Calculated properties

## Pb4GeSe5 [I4]
r2SCAN results
volume: 28.4 Å³/atom

## α-quartz SiO2 [P3221]
MACE-MPA-0 (machine-learned potential) results
volume: 13.4 Å³/atom
measured: volume 12.62 Å³/atom (diffraction)

## Ag2SeS3 [Cc]
PET-MAD-S 1.6 (machine-learned potential) results
volume: 22.9 Å³/atom

## Ge<sub>2</sub>Ni<sub>2</sub>TiZr [#160]
r2SCAN results
volume: 15.8 Å³/atom

## Cu<sub>7</sub>Rh<sub>3</sub> [#12]
r2SCAN results
volume: 12.3 Å³/atom

## Au<sub>5</sub>Pd<sub>4</sub> [#139]
SevenNet-l3i5 (machine-learned potential) results
volume: 16.8 Å³/atom

## Hg<sub>2</sub>MgSe<sub>2</sub>Te<sub>3</sub>Zn<sub>2</sub> [#1]
PET-MAD-S 1.6+D3(BJ) (machine-learned potential) results
volume: 29.2 Å³/atom

## La5As4Bi [R-3m]
PBEsol results
volume: 29.7 Å³/atom

## L10 CoNi [#123]
EAM (force field) results
volume: 12.0 Å³/atom

## AgAsAuO<sub>4</sub>P [#6]
rev-vdW-DF2 results
volume: 15.7 Å³/atom

## Cd<sub>2</sub>S<sub>3</sub>SeZn<sub>2</sub> [#156]
PBEsol results
volume: 22.8 Å³/atom

## InSb5Se4Te5 [Cm]
r2SCAN+D3(BJ) results
volume: 30.3 Å³/atom

## Cu<sub>2</sub>LaZn<sub>4</sub> [#139]
r2SCAN+D3(BJ)+SOC results
volume: 15.7 Å³/atom

## CdPSSe<sub>2</sub> [#12]
r2SCAN+D3(BJ) results
volume: 23.9 Å³/atom

## Al<sub>3</sub>Ga<sub>4</sub>In<sub>3</sub>P<sub>4</sub>Sb<sub>6</sub> [#8]
PBEsol results
volume: 26.7 Å³/atom

## Ca<sub>2</sub>In [#62]
PBEsol results
volume: 30.8 Å³/atom
measured: volume 32.53 Å³/atom (diffraction)